DFT results

Compound, Space group, Case, Theory, Remark, Result, experiment
NbNi₂O₇P, Cm, -, PBEsol+DMFT, not the ground state, largest lasting moment of a d shell in the paramagnet 1.897 μB; largest instantaneous moment of a d shell 1.927 μB, -
Al₂BaSe₂Te₂, Cccm, "uniaxial ε_[100] = +2%, ε⊥ = 0", DD-r2SCANH+SOC, -, calculated band gap 3.39 eV, -
Ba₂CuFO₂, R3̄m, -, DFT (PBEsol), -, elastic constant C33 50.41 GPa; elastic constant C44 13.29 GPa; Poisson's ratio (Hill average) 0.377; longitudinal speed of sound in a polycrystal 3.640 km/s; transverse speed of sound in a polycrystal 1.620 km/s; elastic Debye temperature 197.1 K, -
AgGaPdPt, P4mm, -, PBEsol+DMFT, -, largest lasting moment of a d shell in the paramagnet 0.012 μB; largest instantaneous moment of a d shell 0.674 μB; mass enhancement of the quasiparticles 1.007, -
ordered ScAgAl₀.₇₅In₀.₂₅, Imm2, -, DFT (PBEsol), doubtful: it relaxed to a cell whose proportions differ from the given one's by over 8%, calculated band gap 0.00 eV, -
Al₂CuRu, R3m, -, r2SCAN meta-GGA, doubtful, mean Fermi velocity 5.158 10⁵ m/s, -
ScGaAl2N4, Pmm2, +3% biaxial strain in the (001) plane, DSH, -, calculated smallest direct gap 4.486 eV, -
Al₄C₂MnRe₃Y₂, Fmmm, -, DFT (PBEsol), -, longitudinal speed of sound in a polycrystal 5.883 km/s; transverse speed of sound in a polycrystal 3.300 km/s; elastic Debye temperature 440.5 K, -
Na₅PS, P4/mmm, -, SCAN, -, volume 21.4 Å³ per atom, -
Si₄TaTi, C2/m, keeping the ZrTiSi₄ lattice, HSE06 hybrid DFT, -, density of states within about 0.2 eV of the Fermi level 0.323 states/eV per atom, -
BaNb₂O₈Ti, P3̄m1, +1.5% strain applied along the [112̄0] axis, DFT (PBEsol), -, lowest optical phonon at the zone centre (negative if imaginary) -42.43 cm⁻¹; mean electronic relative permittivity 4.222; long-wavelength refractive index (mean over directions) 2.055, -
Cd4Hg2Se4TeS, Cm, -, PET-OMAD-S (machine-learned potential), -, shear modulus (Hill average) 14.03 GPa; Young's modulus (Hill average) 38.44 GPa; highest zone-centre vibration of the computed cell 254.3 cm⁻¹; energy of mixing from Cd2HgSe2Te and Cd2HgSe2S in the Cm structure 4.322 meV/atom; Poisson's ratio (Hill average) 0.370; longitudinal speed of sound in a polycrystal 3.259 km/s, -
ordered SrLaAgSe₀.₅S₂.₅, Cm, -, PET-OMAD-S (machine-learned potential), -, bulk modulus 39 GPa, -
Ca₂I₆Pb, C2/m, -, r2SCAN+rVV10, -, electron effective mass 0.61 electron masses, -
LaO₆Sr₂Ta, R3̄, -, HSE06 hybrid DFT, -, calculated band gap 5.16 eV, -
Hf2CuH2, I4/mmm, on the lattice of Hf2PdH2, HSE06 hybrid DFT, -, density of states within about 0.2 eV of the Fermi level 0.423 states/eV per atom, -
K2ScRuO6, Amm2, -, HSE06 hybrid DFT, "doubtful: the cells may be in different spin or electronic states, so their differences needn't come from the stated change", magnetic moment 0.10 μB per atom, -
ordered Cs₀.₅Rb₀.₅H₂As, Pm, -, DFT (PBEsol), -, formation energy -0.22 eV per atom, -
Rb2K2SeS, Pmn21, +1% biaxial strain in the (010) plane, r2SCAN meta-GGA, -, lowest optical phonon at the zone centre (negative if imaginary) 45.00 cm⁻¹; mean electronic relative permittivity 3.328; long-wavelength refractive index (mean over directions) 1.824, -
AgCoTe₄, P2/m, external pressure of 0.5 GPa, HISS, without LO-TO splitting, highest zone-center phonon 264 cm⁻¹, -
Pb₃S₂Te, P3̄m1, -, r2SCAN meta-GGA, -, calculated smallest direct gap 0.848 eV, -
AlIn4P4Sb, P1, -, DFT (PBEsol), doubtful, static dielectric constant 14.6, -
Rb2Ag2ThO4, C2/m, -, MACE-MPA-0 (machine-learned potential), -, formation energy -1.82 eV per atom, -
Pd4Zn3Al, I4/mmm, -, DFT (PBEsol), -, volume 13.8 Å³ per atom, -
ordered ZnSe₀.₇₅Te₀.₂₅, Pmm2, -, DFT-LDA, -, lowest optical phonon at the zone centre (negative if imaginary) 54.58 cm⁻¹, -
Ga4NSbPAs, I-4, -, PET-OMat-S (machine-learned potential), -, formation energy -0.19 eV per atom, -
W, Pm-3n, +0.75% biaxial strain in the (001) plane, AM05, -, volume 15.8 Å³ per atom, unstrained W (Pm-3n): volume = 16.42 Å³/atom (diffraction)
BiGaMg, F4̄3m, -, HSE06 hybrid DFT, -, formation energy -0.07 eV per atom, -
chalcopyrite silver indium telluride, -, +1.5% strain applied along the [110] axis, HSE06 hybrid DFT, -, mean transverse strain -0.485 %, -
ordered K₀.₅Na₀.₅NbO₃, R3m, -, DFT (PBEsol), -, bulk modulus 143 GPa, "K0.5Na0.5NbO3 (alloy, Amm2): bulk modulus = 120.3 GPa (98% dense, resonant ultrasound spectroscopy)"
CrF₆Y, Fm3̄m, keeping the YTiF₆ lattice, PET-OMat-S (machine-learned potential), without LO-TO splitting, highest zone-center phonon 574 cm⁻¹, -
MnP-type nickel monosilicide, -, (001) plane strained biaxially by +1.5%, PBEsol+DMFT, -, calculated band gap 0.00 eV, "unstrained NiSi (Pnma): band gap = 0 eV (metallic, no gap)"